rVV10 gives Ti3Te2 (space group I4/mmm) an E_f of -0.5 eV atom⁻¹.
r2SCAN meta-GGA gives a neutral missing oxygen atom (next to 2 Pt and 1 Sn) in a sheet of PtSnO4 (calculated in a cell of 36 atoms) (remark: doubtful) an ionization energy of 7.5 eV.
HSE06 hybrid DFT predicts that a palladium-on-titanium substitution in karrooite (Ti2MgO5) (1 out of 12) has an a-axis lattice constant of 3.736 angstrom, a unit cell dimension b of 9.705 angstrom, a lattice parameter c of 9.982 angstrom, a mean dopant–neighbour distance over the 6 closest atoms of 1.982 angstrom and a relative change in volume per atom of 0.362 %.
mTASK predicts that the (001) surface of PbS2 (space group Pnnm) (10.9 Å film) has a conduction band minimum below the vacuum level of 2.7 eV.
HSE06 hybrid DFT gives a neutral Zr vacancy (site 1 of 4) in Zr7CN6 (space group C2/m) (42-atom cell, from the pure elements) (remark: doubtful: it includes the strain energy of another functional's geometry) an energy of formation of 3.3 eV.
HSE06 hybrid DFT predicts that a phosphorus-on-tellurium substitution (4-fold site) in ZnGdCsTe3 (space group Cmcm) (1 out of 18) has a computed max. energy gap near EF of 1.551 eV, a cell spin magnetic moment of 41 μ_B and a maximum spin magnetic moment on a single atom of 6.878 μ_B. As measured, undoped ZnGdCsTe3 (Cmcm) has a band gap of 2.13 eV (single crystal, single-crystal optical absorption).
DFT (PBEsol) gives Ge2Si5C (space group I-4) a cell volume per atom of 18 Å³/atom.
r2SCAN meta-GGA predicts that Ga40Mo8Ge (space group R-3) has an a-axis lattice constant of 13.92 angstrom and a lattice parameter c of 15.22 angstrom.